First-principles data

formula  space group  functional  remark  top zone-centre optical mode [cm^-1]  experimental value
Ca$_{3}$V$_{2}$O$_{7}$  Cm, monoclinic  r2SCAN+U  has imaginary modes; without LO-TO splitting  762  -
Ca$_{2}$LaTaO$_{6}$  Pc, monoclinic  r²SCAN  without LO-TO splitting  754  -
europium(II) hydride (EuH$_{2}$)  Pnma, orthorhombic  r²SCAN  without LO-TO splitting  1067  -
Sr$_{2}$GaVO$_{6}$  Fm$\bar{3}$m, cubic  r²SCAN  without LO-TO splitting  818  -
PbTeF$_{6}$  P2$_{1}$/c, monoclinic  r²SCAN  without LO-TO splitting  627  -
Ba$_{2}$Cu$_{2}$CoO$_{2}$S$_{2}$  I4/mmm, tetragonal  r²SCAN  without LO-TO splitting  478  -
K$_{6}$MgBr$_{8}$  Fm$\bar{3}$m, cubic  r2SCAN+rVV10  without LO-TO splitting  213  -
Ba$_{2}$BiInO$_{6}$  Fm$\bar{3}$m, cubic  r²SCAN  has imaginary modes; without LO-TO splitting  698  -
(NH$_{4}$)$_{3}$Ta$_{2}$(NH)$_{3}$Cl$_{7}$  Cmcm, orthorhombic  r2SCAN+rVV10  has imaginary modes; without LO-TO splitting  3527  -
Ba3As2O  Pbam  r2SCAN+rVV10  without LO-TO splitting  298  -
enargite-type Cu$_{3}$SbS$_{4}$  -  r²SCAN  without LO-TO splitting  330  Cu3SbS4 (I-42m): highest zone-centre phonon 344 cm⁻¹ (film, Raman)
TiIr  P4/mmm  r²SCAN  has imaginary modes; without LO-TO splitting  199  -
monazite-type lanthanum arsenate  -  r²SCAN  without LO-TO splitting  866  -
Ra$_{2}$PbO$_{4}$  I4/mmm, tetragonal  r²SCAN  without LO-TO splitting  515  -
TaOF3  Cmcm  r2SCAN+rVV10  without LO-TO splitting  993  -
sarcopside-type nickel(II) phosphate  -  r2SCAN+U  without LO-TO splitting  1135  -
Y$_{3}$AlS$_{6}$  Cmc2$_{1}$, orthorhombic  r²SCAN  without LO-TO splitting  465  -
pyrochlore gadolinium titanate  -  r²SCAN  without LO-TO splitting  768  -
ScInTe3  Cmc21  r2SCAN+rVV10  without LO-TO splitting  234  -
Ba$_{2}$TeS  R$\bar{3}$m, rhombohedral  r2SCAN+rVV10  without LO-TO splitting  175  -
SrIn$_{2}$CrF$_{8}$  P$\bar{1}$, triclinic  r2SCAN+U  has imaginary modes; without LO-TO splitting  525  -
Dy$_{2}$Zn(SO$_{4}$)$_{2}$(TeO$_{3}$)$_{2}$  P$\bar{1}$, triclinic  r²SCAN  without LO-TO splitting  1166  -
potassium trisulfide (K$_{2}$S$_{3}$)  Cmc2$_{1}$, orthorhombic  r2SCAN+rVV10  without LO-TO splitting  462  -
GaAl3N4  P-43m  r²SCAN  without LO-TO splitting  724  -